{"compound": "PbCdTe2", "space_group": "C2/m", "system": "with the lattice vectors of PbZnTe2", "method": "HSE06 hybrid DFT", "calculated smallest direct gap [eV]": 1.254}
{"compound": "Zn2Co", "space_group": "C2/m", "method": "BEEF-vdW", "calculated bandgap [eV]": 0.0}
{"compound": "VCo2PdN", "space_group": "P4/mmm", "method": "r2SCAN meta-GGA", "D(E) averaged from about 0.2 eV below to about 0.2 eV above EF [states/eV per atom]": 0.714, "spin polarisation of the electronic states near the Fermi level [%]": 5.00, "largest atomic spin magnetic moment [μ_B]": 1.667}
{"compound": "TiSn3SSe7", "space_group": "P3m1", "method": "DFT-LDA", "remark": "doubtful: it includes the strain energy of another functional's geometry", "heat of formation [eV atom⁻¹]": -0.5}
{"compound": "ordered Zn0.2Mg0.8S0.4Se0.6", "space_group": "I-4m2", "method": "DFT (PBEsol)", "average electron effective mass [m_0]": 0.20}
{"compound": "SnCd2STe2", "space_group": "C2/m", "method": "HSE06 hybrid DFT", "calculated bandgap [eV]": 0.0}
{"compound": "AgGaP2Se6", "space_group": "P-31c", "system": "(0001)-plane biaxial strain: +1%", "method": "r2SCANh", "calculated bandgap [eV]": 1.4, "observed": "unstrained AgGaP2Se6 (α, orthorhombic, Pbca): band gap = 2.6 eV"}
{"compound": "ordered W0.5Mo2.5Al", "space_group": "P-4m2", "method": "DFT-LDA", "remark": "doubtful: it includes the strain energy of another functional's geometry", "heat of formation [eV atom⁻¹]": -0.2}
{"compound": "Pb3Sn3S4Se2", "space_group": "P3m1", "method": "r2SCAN meta-GGA", "remark": "doubtful: the cells may differ in a second way, such as a distortion that only some of them made, so their differences needn't come from the stated change", "unit-cell parameter a [Å]": 4.208, "lattice constant c [Å]": 20.86, "mass density [g/cm^3]": 6.562, "average nearest-neighbor distance ⟨dNN⟩ [Å]": 2.897, "shortest Pb nearest-neighbour distance [Å]": 2.894, "longest Pb–X distance (X = first-shell neighbor) [Å]": 3.104}
{"compound": "Ag2CaCl4", "space_group": "C2/m", "method": "PET-OMAD-S (machine-learned potential)", "remark": "without LO-TO splitting", "highest-frequency Γ mode without LO–TO splitting [cm⁻¹]": 242}
{"compound": "Pb4SSe2Te", "space_group": "R3m", "method": "PET-MAD-S 1.6 (machine-learned potential)", "stiffness matrix element C44 [GPa]": 37.15, "ν_VRH": 0.289, "isotropic aggregate VP [km s⁻¹]": 3.137, "polycrystalline transverse sound velocity [km s⁻¹]": 1.708, "Debye temperature from elastic wave velocities [K]": 182.1}
{"compound": "MnVO4", "space_group": "Pmc2_1", "method": "r2SCAN meta-GGA", "net magnetization [μB/atom]": 0.7}
{"compound": "CoNi4Al5", "space_group": "P3m1", "system": "(0001)-plane biaxial strain: -3.6%", "method": "PBEsol+DMFT", "maximum dynamically screened moment of a d shell in the paramagnetic state [μ_B]": 0.483, "maximum equal-time d-shell moment [μ_B]": 1.488, "quasi-particle mass in units of the bare band mass": 1.554}
{"compound": "V2In2C", "space_group": "P63/mmc", "method": "DFT (PBEsol)", "atomic volume [A^3/atom]": 15}
{"compound": "CaB2Se4", "space_group": "Cccm", "method": "DFT (PBEsol)", "atomic volume [A^3/atom]": 20}
{"compound": "Ti3TaSe8", "space_group": "P-3m1", "method": "r2SCAN+rVV10", "atomic volume [A^3/atom]": 22}
{"compound": "ordered NbZrSe3.5Te0.5", "space_group": "Pm", "method": "rev-vdW-DF2", "D(E) averaged from about 0.4 eV below to about 0.4 eV above EF [states/eV per atom]": 0.489}
{"compound": "PuGa2", "space_group": "P6/mmm", "system": "+2.25% biaxial strain in the (11-20) plane", "method": "WC", "D(E) averaged from about 0.2 eV below to about 0.2 eV above EF [states/eV per atom]": 1.925, "average vF [10⁵ m/s]": 1.462, "spin polarisation of the electronic states near the Fermi level [%]": 69.25, "largest atomic spin magnetic moment [μ_B]": 5.000}
{"compound": "PbGe2SSe2", "space_group": "Imm2", "system": "under 2 GPa", "method": "DFT (PBEsol)", "reflectivity at 589 nm [%]": 62.04, "index of refraction at 589 nm": 5.696, "k (589 nm)": 3.896, "index of refraction at 193 nm": 1.147, "k (193 nm)": 1.705}
{"compound": "Ge (germanium)", "space_group": "C2/m", "method": "PET-OMat-S (machine-learned potential)", "remark": "without LO-TO splitting", "highest-frequency Γ mode without LO–TO splitting [cm⁻¹]": 290, "observed": "Ge (Fd-3m): highest zone-centre phonon = 301 cm⁻¹ (Raman spectroscopy)"}
{"compound": "Hf4CO", "space_group": "I4_1md", "method": "SevenNet-0 (machine-learned potential)", "total energy with respect to the Cmmm structure [meV atom⁻¹]": 4.31}
{"compound": "MnIr4CuGe2", "space_group": "P4/mmm", "method": "DFT (PBEsol)", "remark": "not the ground state", "calculated bandgap [eV]": 0.0}
{"compound": "Ni7Cu2", "space_group": "P-31m", "method": "LDA (VWN)", "D(E) averaged from about 0.2 eV below to about 0.2 eV above EF [states/eV per atom]": 1.544, "spin polarisation of the electronic states near the Fermi level [%]": -71.87, "largest atomic spin magnetic moment [μ_B]": 0.532}
{"compound": "CF4 (tetrafluoromethane)", "space_group": "Cmc2_1", "method": "r2SCAN+D3(BJ)", "remark": "doubtful", "mh* (harmonic average over directions) [m_0]": 7.846}